{"formula": "CaMn2O4", "sg": "Pbcm, #57", "xc": "HSE06 hybrid DFT", "lattice parameter a [Å]": 3.173, "b [Å]": 9.990, "c-axis lattice parameter [Å]": 9.657, "lab value": "a = 3.155, b = 9.988, c = 9.677 Å (293 K, diffraction, on the paper's own axes)"}
{"formula": "ytterbium phosphate (YbPO4)", "sg": "I41/amd, #141", "xc": "PBE+D3", "lattice parameter a [Å]": 6.866, "c-axis lattice parameter [Å]": 6.027, "lab value": "a = 6.816, c = 5.966 Å (tetragonal)"}
{"formula": "neodymium orthoferrite perovskite", "xc": "optB88-vdW", "lattice parameter a [Å]": 5.667, "b [Å]": 7.771, "c-axis lattice parameter [Å]": 5.446, "lab value": "a = 5.578, b = 7.764, c = 5.455 Å (295 K, powder XRD, on the paper's own axes)"}
{"formula": "rhodium (Rh)", "sg": "Fm-3m, #225", "xc": "vdW-DF2", "lattice parameter a [Å]": 3.947, "lab value": "a = 3.8 Å (fcc, 298 K)"}